How well do first-principles methods describe Ti5Sn3 (P63/mcm)?

Lattice constant a
- lab: 8.049 Å (Mn5Si3 type)
- calculated, DFT (PBE): 8.077 Å
- calculated, r2SCAN meta-GGA: 8.04 Å
- calculated, DFT (PBEsol): 7.978 Å

Volume
- lab: 19.13 Å³/atom (diffraction)
- calculated, SOGGA: 18.38 Å³/atom
- calculated, r²SCAN+rVV10: 18.8 Å³/atom
- calculated, DFT (PBE): 19.23 Å³/atom
- calculated, DFT (PBEsol): 18.46 Å³/atom
- calculated, MACE-MPA-0 (machine-learned potential): 19.22 Å³/atom
- calculated, SevenNet-0 (machine-learned potential): 19.25 Å³/atom
- calculated, BLYP: 20.14 Å³/atom
- calculated, PW91: 19.42 Å³/atom
- calculated, PET-OMat-S (machine-learned potential): 19.23 Å³/atom
- calculated, DFT-LDA: 17.97 Å³/atom
- calculated, r2SCAN meta-GGA: 18.98 Å³/atom

Lattice constant c
- lab: 5.46 Å (D8_8)
- lab: 5.454 Å (D8_8, Mn5Si3 type)
- lab: 5.45 Å (D8_8)
- lab: 5.451 Å (X-ray diffraction)
- calculated, DFT (PBEsol): 5.373 Å
- calculated, r2SCAN meta-GGA: 5.426 Å
- calculated, DFT (PBE): 5.445 Å